Calculated properties

Compound & Symmetry & Case & Theory & Remark & Result & measured \\
\hline
MgNa$_2$S$_3$SeZr & No. 12 & C2/m-ordered, unlike-pair fraction 50% & PET-OMAD-S (machine-learned potential) & - & V/N 20.5 Å3/atom & - \\
MoPd3Rh5 & Imm2 & - & HSEsol & - & theoretical band-gap energy 0.00 eV & - \\
1T-NbS$_2$ & - & +2% strain along [11$\bar{2}$0], no Poisson relaxation & rev-vdW-DF2 & - & DOS within ~0.2 eV of E$_F$ 0.613 states/eV per atom; average band velocity magnitude at E$_F$ 4.381 10⁵ m/s; E(ε) − E(0) 3.423 meV/atom; uniaxial tensile stress (negative in compression) 3.036 GPa & - \\
InGeTe3 & R-3 & - & r²SCAN+D3(BJ) & - & electron effective mass 0.11 m_0 & - \\
ordered YLiSe$_{0.75}$S$_{0.25}$Te & No. 6 & - & DFT-HSE06 & doubtful & electron effective mass 0.80 m_0 & - \\
ZrSnSe2Te2 & P-3m1 & - & r²SCAN+rVV10 & - & density 6.050 g cm⁻³; mean nearest-neighbor separation 2.817 Å; a 3.901 Å; lattice constant c 12.97 Å; mean Sn-site bond distance (CN = 6) 2.739 Å & - \\
Ni$_3$Pb$_4$Pt$_2$ & No. 156 & ε$_{biax}$ = -2.25% in the (0001) plane & DFT-r2SCAN & - & V/N 18.5 Å3/atom & - \\
1T-PtS$_2$ & - & under +1.12% shear between [1$\bar{1}$00] and [0001] & GFN1-xTB (tight binding) & doubtful: it relaxed to a cell whose proportions differ from the given one's by over 8% & theoretical band-gap energy 0.00 eV & unstrained PtS2 (P-3m1): band gap 0.95 eV (layer-type structure) \\
BaIrO$_6$Si & No. 149 & under +2.25% shear between [0001] and [11$\bar{2}$0] & DFT (LDA) & - & theoretical band-gap energy 0.00 eV & - \\
Co$_2$Ni$_3$Pt$_2$ & No. 12 & uniaxial strain ∥ [010]: +2.4% & DFT-r2SCAN & - & net spin moment 1.00 μB/atom & - \\
Cd$_3$Pb$_3$S$_2$Te$_4$ & No. 99 & - & DFT-r2SCAN & - & reflectivity R(λ = 589 nm) 49.72 %; real refractive index (589 nm) 4.711; extinction coefficient at 589 nm 2.204; real refractive index (193 nm) 1.263; extinction coefficient at 193 nm 1.608 & - \\
AlIrY & No. 189 & - & N12 & - & V/N 18.6 Å3/atom & - \\
OSr & No. 194 & - & DD-r²SCANH & - & theoretical band-gap energy 5.54 eV & OSr (Fm-3m): band gap 5.7 eV \\
Co$_4$Ga$_3$Ru & No. 123 & - & PBEsol+SOC & - & DOS within ~0.2 eV of E$_F$ 0.818 states/eV per atom; maximum atom-resolved spin moment 0.468 μ_B; maximum on-site orbital magnetic moment (absolute value) 0.016 μ_B & - \\
ordered Mg$_{0.5}$Zn$_{0.5}$O & No. 156 & uniaxial strain ∥ [11$\bar{2}$0]: +1.5% & DFT-r2SCAN & doubtful & m$_h$* (harmonic average over directions) 0.884 m_0 & - \\
CaO$_6$PdSe$_2$ & No. 15 & - & SevenNet-l3i5 (machine-learned potential) & - & K$_0$ 45 GPa & - \\
Al$_2$Fe$_3$ & No. 43 & ε$_{biax}$ = -2.4% in the (010) plane & DFT-r2SCAN & doubtful: the average over energy may be far from the value at the Fermi level itself, and can even change the other way & DOS within ~0.2 eV of E$_F$ 0.528 states/eV per atom & - \\
Hg$_2$PdZr & No. 123 & - & PBEsol+DMFT & - & largest long-lived d-shell local moment in the paramagnetic state 0.018 μ_B; highest instantaneous on-site magnetic moment of the d electrons 0.703 μ_B; quasiparticle mass enhancement factor m*/m$_b$ 1.006 & - \\
ordered W$_{0.75}$Mo$_{0.25}$O$_3$ & No. 47 & - & r²SCAN+rVV10 & doubtful & electron effective mass 0.24 m_0 & - \\
Ag$_2$BiIn$_3$ & No. 42 & - & DFT-HSE06 & - & theoretical band-gap energy 0.00 eV & - \\
GeNbO$_4$ & No. 65 & ε$_{biax}$ = -1% in the (001) plane & BEEF-vdW & - & V/N 10.8 Å3/atom & - \\
AsF$_6$NS$_2$ & No. 12 & under 4 GPa & HSE06+D3 & - & V/N 13.8 Å3/atom & - \\
Pd$_2$PtZn$_6$ & No. 12 & ε$_{biax}$ = -2.25% in the (001) plane & DFT-r2SCAN & - & V/N 13.9 Å3/atom & - \\
beta-AlNi & - & - & DFT-r2SCAN & - & DOS within ~0.2 eV of E$_F$ 0.408 states/eV per atom; average band velocity magnitude at E$_F$ 7.416 10⁵ m/s & - \\
corundum-type In2O3 & R-3c & -4.5% uniaxial strain along [1-100] & DSH & - & theoretical band-gap energy 3.51 eV & unstrained In2O3 (corundum type, R-3c): band gap 3.0 eV (approximate) \\
Cs$_2$LaO$_4$Y & No. 10 & - & DFT-PBEsol & - & V/N 19.3 Å3/atom & - \\
Ba5N2SeS & Cm & - & DFT-HSE06 & doubtful & electron effective mass 0.54 m_0 & - \\
LiNi$_5$P & No. 123 & uniaxial strain ∥ [110]: +4.5% & LDA+SOC & - & DOS within ~0.2 eV of E$_F$ 1.170 states/eV per atom; maximum atom-resolved spin moment 0.003 μ_B & - \\
Mn$_4$NbW & No. 164 & under biaxial strain of +3% in the (0001) plane, other dimensions fixed & DFT-r2SCAN & doubtful: the average over energy may be far from the value at the Fermi level itself, and can even change the other way & DOS within ~0.4 eV of E$_F$ 1.403 states/eV per atom & - \\
AlMo$_6$Nb & No. 123 & ε$_{biax}$ = +1.5% in the (001) plane & DFT-r2SCAN & - & a 4.528 Å; lattice constant c 6.267 Å; density 8.988 g cm⁻³; mean nearest-neighbor separation 2.747 Å; shortest Al–neighbor distance in the first coordination shell 2.767 Å; maximum first-shell Al–neighbour separation r$_{max}$ 2.767 Å & - \\
Gd2Sn2O7 & Fd-3m & +1.8% shear strain between [110] and [001] & DFT-HSE06 & - & net spin moment 1.27 μB/atom & - \\
CoMgNi$_3$O$_8$ & No. 166 & ε$_{biax}$ = -1.5% in the (11$\bar{2}$0) plane & PET-OMAD-S (machine-learned potential) & - & V/N 9.8 Å3/atom & - \\